Simulation summary

formula, space group, case, functional, remark, result, observed
low cristobalite (silica), -, "(001) facet, 10.6 Å film", PBE+D3(BJ), -, computed E_g 3.94 eV, "bulk SiO2 (quartz, P3121): band gap = 9.0 eV (approximate)"
epsilon-molybdenum(VI) oxide, -, -, rev-vdW-DF2, -, cell parameter a 3.902 angstrom; unit-cell edge length b 3.703 angstrom; c 7.256 angstrom; D_calc 4.686 g/cm3; mean NN distance 1.770 angstrom; β (conventional cell) 103.4 degrees, "a = 3.954, b = 3.687, c = 7.095 Å (on the paper's own axes); MoO3 (orthorhombic, Pnma): density = 4.71 g/cm³"
tetragonal BaTiO3, P4mm, "neutral O vacancy (2-fold site), 40-atom cell", PBE, "doubtful: the moment doesn't fit the electron count, so bands are partly filled on this k-mesh", computed largest gap near E_F 2.075 eV; computed energy of the lowest unoccupied state relative to the highest occupied state 0.000 eV, undoped BaTiO3 (P4mm): band gap = 3.2 eV
In4P3Sb, P3m1, "neutral Sb-on-In antisite (site 3 of 4), 32-atom cell, from the pure elements", r2SCAN, -, formation energy 2.15 eV, -
cubic Li₃Pb, "Fm3̄m, No. 225", "Ag-on-Pb substitution, 1 in 8", PBEsol, doubtful, ΔE_sub 0.71 eV, -
(110)-oriented C11b tungsten disilicide surface, -, 15.9 Å film, PET-MAD-S 1.6 (machine-learned potential), -, surface energy 2.24 J/m^2, -
(100)-oriented tetragonal LaNiSi surface, "I4₁md, No. 109", 10.5 Å film, RPBE, -, WF 3.25 eV, -
rhombohedral HfZrTa₂Nb₂V₂C₈, "R3m, No. 160", -, PBEsol, -, volume 10.8 Å3/atom, -
orthorhombic Mn₃ZnCo₂Ga₂N₂, "Fmmm, No. 69", -, PBEsol, -, density of electronic states g(E) within roughly 0.4 eV on either side of the Fermi level 0.836 states/eV per atom; spin polarization around the Fermi energy 18.05 %; highest spin magnetic moment among all atomic sites 1.933 μB, -
monoclinic BiSbSeTe₂, "Pm, No. 6", -, r2SCAN+D3(BJ), doubtful, m_h* (harmonic average over directions) 0.180 m_e, -
BN, Fmm2, "sheet, 4 layers", LDA, doubtful: this method may have relaxed the cell to another structure than the given one, average electron effective mass 0.45 m_e, -
tetragonal Li₂Mg, "I4/mmm, No. 139", -, PET-OMAD-S (machine-learned potential), -, volume 19.8 Å3/atom, -
orthorhombic InGa₂N₃, "Cmc2₁, No. 36", "Al-on-In substitution, 1 in 4", revPBE+D3(BJ), doubtful: it includes the strain energy of another functional's geometry, ΔE_sub -2.80 eV, -
(110)-oriented tetragonal HfVO₄ surface, "I4₁md, No. 109", 9.5 Å film, PBE, -, surface energy 0.64 J/m^2, -
cubic NaAg₃Li₄S₄, "P4̄3m, No. 215", "Pb-on-Li substitution (site 1 of 2), 25% Pb", PBE, -, cell parameter a 6.313 angstrom; mean distance between the dopant and its 4 nearest neighbours 2.915 angstrom; ΔV_atom/V_atom 13.37 %, -
monoclinic antimony phosphate (SbPO₄), "P2₁/m, No. 11", "(010) facet, 18.2 Å film", r2SCAN, -, electron affinity 2.92 eV, -
(100)-oriented monoclinic Co₆Pd surface, "C2/m, No. 12", 8.4 Å film, vdW-DF-C09, -, WF 4.45 eV, -
(010)-oriented monoclinic PtNiGeSi surface, "P2₁/m, No. 11", 3.5 Å film, r2SCAN, doubtful: it includes the strain energy of another functional's geometry, surface energy 1.17 J/m^2, -
In2GaTe2Se, P3m1, -, r2SCAN, -, heat of formation -0.37 eV atom⁻¹, -
tetragonal K₂MnV₂O₇, "P4̄2₁m, No. 113", "neutral vanadium-site vacancy, 24-atom cell", HSE06, -, computed largest gap near E_F 1.569 eV; computed energy of the lowest unoccupied state relative to the highest occupied state 0.000 eV; total spin moment per cell 9 μB; highest spin magnetic moment among all atomic sites 4.133 μB, -
monoclinic VSnS₃Se, "P2₁/m, No. 11", "nanosheet, 2 layers", PBE+D3(BJ), -, density of electronic states g(E) within roughly 0.2 eV on either side of the Fermi level 0.483 states/eV per atom; spin polarization around the Fermi energy 53.83 %; highest spin magnetic moment among all atomic sites 0.797 μB, -
rhombohedral samarium (Sm), "R3̄m, No. 166", -, WC, -, net magnetic moment μ 6.53 μ_B/atom, -
(010)-oriented orthorhombic WZrSi₂ surface, "Pmc2₁, No. 26", 10.0 Å film, optB88-vdW, -, density of electronic states g(E) within roughly 0.2 eV on either side of the Fermi level 0.556 states/eV per atom, -
orthorhombic Ga₂NAs, "Pmn2₁, No. 31", -, PBE, -, D_calc 5.586 g/cm3; mean NN distance 2.106 angstrom; cell parameter a 3.585 angstrom; unit-cell edge length b 6.438 angstrom; c 5.883 angstrom; mean nearest-neighbor distance d_NN(Ga) 2.021 angstrom, -
YScInN3, P3m1, "(11-20) surface, 8.4 Å film", SevenNet-l3i5 (machine-learned potential), -, surface energy 1.81 J/m^2, -
rhombohedral TaVW₂O₁₁, "R3m, No. 160", -, HSE06, -, computed E_g 2.47 eV, -
ZrTi4N5, I4/m, -, PBE, -, volume 10.2 Å3/atom, -
rocksalt indium nitride, -, "neutral N-site vacancy, 32-atom cell, In-rich", MACE-MPA-0 (machine-learned potential), -, formation energy 1.42 eV, -
Sc2Pd3Al3, P-4m2, "neutral Al-on-Pd antisite (next to 6 Al, 2 Pd and 4 Sc), 32-atom cell, from the pure elements", r2SCAN, doubtful: it includes the strain energy of another functional's geometry, formation energy 0.26 eV, -
(100)-oriented tetragonal TiBrCl surface, "P4/nmm, No. 129", 6.6 Å film, LDA, -, mean NN distance 2.571 angstrom; z_max − z_min of the slab's atomic positions 5.002 angstrom; shortest interatomic distance 2.448 angstrom, -
trigonal Co₃Zn₂, "P3m1, No. 156", "Al-on-Co substitution (site 3 of 6), 16.7% Al", PBEsol, doubtful, total spin moment per cell 6.124 μB, -
(110)-oriented tetragonal CrFeNiCu surface, "P4mm, No. 99", 3.4 Å film, PBE, -, WF 4.55 eV, -